Computed values

AlGa2P3 (I-4m2, no. 119), under biaxial strain of +3% in the (001) plane
functional: DD-r²SCANH
calculated minimum direct band gap: 2.093 eV

HfSeH2 (R3m, no. 160)
functional: optB88-vdW
frequency of the lowest Γ-point optical mode (negative values denote imaginary frequencies): 164.3 cm^-1

AlCdSbSe (R3m, no. 160)
functional: PET-OMAD-S (machine-learned potential)
frequency of the lowest Γ-point optical mode (negative values denote imaginary frequencies): 40.40 cm^-1

PtSn2S6 (P-3m1, no. 164)
functional: r²SCAN+rVV10
hole eff. mass (directional harmonic avg.): 2.285 m_e

V6Mo3ZnSn2 (Immm)
functional: GGA-PBEsol
remark: without LO-TO splitting
highest-frequency Γ mode without LO–TO splitting: 275 cm^-1

hexagonal tantalum diboride
functional: r²SCAN
cell volume per atom: 9 Å^3/atom
lab value: volume = 8.98 Å³/atom (diffraction)

InPb3O (Pm-3m, no. 221)
functional: HSE
remark: without LO-TO splitting
highest-frequency Γ mode without LO–TO splitting: 73 cm^-1

SnAgIn (P4/nmm)
functional: r²SCAN
mass per unit volume: 8.191 g/cc
mean nearest-neighbour distance: 3.021 angstrom
a-axis length: 3.572 angstrom
cell length c: 10.85 angstrom
Sn-site bond length averaged over the 10 nearest neighbours: 3.362 angstrom

PbFe3Sb2 (P-6m2, no. 187)
functional: HSE
cell volume per atom: 21 Å^3/atom

Cd2AgSc (Fm-3m, no. 225)
functional: HSE
cell volume per atom: 20 Å^3/atom

ZnSn4SeTe4 (I4mm)
functional: GGA-PBEsol
density of states N(E) averaged over approximately EF ± 0.2 eV: 0.165 states/eV per atom

SrMg2Sn2 (I4/mmm), +1.2% uniaxial strain along [110]
functional: HSE
remark: without LO-TO splitting
highest-frequency Γ mode without LO–TO splitting: 248 cm^-1

K2TeBr4I2 (I4/m)
functional: HSE
heat of formation: -1.1 eV atom⁻¹

Sn3Zn4GeN8 (P1, no. 1), 5 GPa
functional: optPBE-vdW
calculated Eg: 0.7 eV

Bi2O2S (bismuth oxysulfide) (P-3m1, no. 164), under biaxial strain of +1% in the (0001) plane
functional: HSE
cell volume per atom: 19 Å^3/atom

NiCoLa2Ca (Pm, no. 6)
functional: HSEsol
cell volume per atom: 25 Å^3/atom

ScGa2 (P21/m)
functional: r²SCAN+D3(BJ)
density of states N(E) averaged over approximately EF ± 0.4 eV: 0.523 states/eV per atom

Pt5GeSi3 (Amm2, no. 38), constrained to the Pt5PdSi3 lattice
functional: MS-B86bl
calculated Eg: 0.0 eV

SrAl2S4 (strontium thioaluminate) (I422, no. 97)
functional: PBEsol+SOC
frequency of the lowest Γ-point optical mode (negative values denote imaginary frequencies): 61.64 cm^-1

Zn3Hg2Cd3S8 (P3m1, no. 156), 3 GPa
functional: r²SCAN
cell volume per atom: 22 Å^3/atom

InAgSeTe (Cc, no. 9)
functional: MACE-MPA-0+D3(BJ) (machine-learned potential)
cell volume per atom: 31 Å^3/atom

CuPSe (Pnma, no. 62), constrained to the CuPS lattice
functional: OFR2
calculated Eg: 0.0 eV

SnRhSr (P4/nmm, no. 129)
functional: HSE
stiffness matrix element C33: 61.43 GPa
stiffness matrix element C44: 24.24 GPa
Poisson's ratio (Voigt–Reuss–Hill average): 0.248
longitudinal wave velocity of the polycrystalline aggregate: 3.787 km/s
transverse elastic wave velocity in the polycrystal: 2.192 km/s
θD from the mean sound velocity: 245.2 K

AlYLaMg (F-43m, no. 216)
functional: MACE-MPA-0 (machine-learned potential)
remark: without LO-TO splitting
highest-frequency Γ mode without LO–TO splitting: 205 cm^-1